Computed values

Q: What does PBEsol give for SrCO₃ [R3m] (+1.5% uniaxial deformation along [0001]) (remark: without LO-TO splitting)?
A: The top zone-centre optical mode is 1429 cm-1.
As measured, unstrained SrCO3 (Pnma) has a highest zone-centre phonon of 1546 cm⁻¹ (298 K, Raman spectroscopy).